HfTi₂Nb₂N₅ (No. 160) | DFT-r2SCAN | a-axis length: 3.080 Å | c: 38.07 Å | mass density: 8.442 g/cm^3 | mean nearest-neighbour distance: 2.174 Å
LaSO (Cmce), -0.75% biaxial strain in the (001) plane | DFT-PBEsol | ΔE vs. the undeformed cell: 1.147 meV atom⁻¹ | mean in-plane normal stress in the tension-positive convention: -1.288 GPa
Cd₂PtZn (No. 123), -1.2% biaxial strain in the (001) plane | DFT-PBEsol | strain perpendicular to the (001) plane: 1.329 %
Ti2CN (R-3m), -1% biaxial strain in the (0001) plane | DFT-PBE | a-axis length: 3.005 Å | c: 29.92 Å | mass density: 5.184 g/cm^3 | mean nearest-neighbour distance: 2.122 Å | shortest N–neighbor distance in the first coordination shell: 2.119 Å | longest center-to-vertex distance in the N coordination polyhedron: 2.158 Å
In2BAlN4 (I-4), -2% biaxial strain in the (001) plane | PET-MAD-S 1.6 (machine-learned potential) | average volume per atom: 11 Å^3/atom
PtPdSi (No. 194) | DFT-PBEsol | ΔEf: -0.5 eV per atom
SrCdCr4O8 (Immm) | DFT-r2SCAN | magnetic moment per atom: 0.9 μB per atom
trigonal Se (P3221), at 2 GPa | DFT (LDA) | calculated band gap: 0.2 eV [expt.: Se (gray, helical chains, P3121) at ambient pressure: band gap = 1.84 eV]
InGaNSb (No. 160), +2.4% biaxial strain in the (0001) plane | DFT-PBEsol | average volume per atom: 22 Å^3/atom
SnO₂ (No. 227) | DFT-PBEsol | static dielectric constant κ: 7 [expt.: SnO2 (cassiterite, P42/mnm): static permittivity = 13 (natural mineral, dielectric-liquid separation method)]
CeIr₅ (No. 191) | DFT-r2SCAN | average volume per atom: 17 Å^3/atom [expt.: volume = 17.43 Å³/atom (diffraction)]
NaLiNb2O6 (R3), -3% uniaxial strain along [0001] | DFT-PBE (remark: doubtful) | CBM effective mass: 1.48 m_0
BaAl₂ZrO₆ (No. 155) | PW91 (remark: doubtful: it includes the strain energy of another functional's geometry) | ΔEf: -3.0 eV per atom
AgGaSeTe (No. 9), -1.2% biaxial strain in the (001) plane | DFT-PBEsol | ΔE vs. the undeformed cell: 1.389 meV atom⁻¹ | mean in-plane normal stress in the tension-positive convention: -0.660 GPa
Pb3SO6, sheet | DFT-PBE | IP: 5.9 eV
B2NP (P3m1) | PET-OMat-S (machine-learned potential) | average volume per atom: 9 Å^3/atom
ordered MgSi₀.₅Ge₀.₅N₂ (No. 7) | DFT-PBEsol | average volume per atom: 11 Å^3/atom
zinc-blende GaSb (No. 216) | DFT-PBEsol | mass density: 5.580 g/cm^3 | mean nearest-neighbour distance: 2.645 Å | a-axis length: 6.108 Å | average Sb-site bond length (4 nearest neighbors): 2.645 Å [expt.: density = 5.61 g/cm³ (300 K), a = 6.094 Å (cubic, 298 K)]
Sr₂ZrRuO₆ (No. 87), +4.5% biaxial strain in the (001) plane | TPSS | DOS near EF (about ±0.2 eV): 0.254 states/eV per atom | spin polarization ratio near the Fermi energy: -99.49 % | largest atomic spin magnetic moment: 1.417 Bohr magnetons
Bi₂SeTe₂ (No. 12) | PBE+D3(BJ) | mass density: 8.131 g/cm^3 | mean nearest-neighbour distance: 2.907 Å | a-axis length: 15.40 Å | b-axis lattice constant: 4.219 Å | c: 9.475 Å | β (conventional cell): 93.36 degrees [expt.: Bi2SeTe2 (kawazulite, R-3m): density = 8.08 g/cm³ (calculated from X-ray cell)]
Hf (No. 72) | PET-OMat-S (machine-learned potential) | total energy relative to the hexagonal close-packed (A3) phase: 41.58 meV atom⁻¹
CsHgSb (P63/mmc) | PBEsol0 (remark: doubtful: the step to a band edge, which was taken from another method's bands, may not hold here) | calculated band gap: 0.7 eV
ordered CoPtSi₀.₅Ge₀.₅ (No. 6) | DFT-r2SCAN | magnetic moment per atom: 0.4 μB per atom
GeSi₂O₆ (No. 5), -2.4% uniaxial strain along [001] | DFT-PBEsol (remark: doubtful) | directional harmonic mean hole mass ⟨1/mh*⟩⁻¹: 3.208 m_0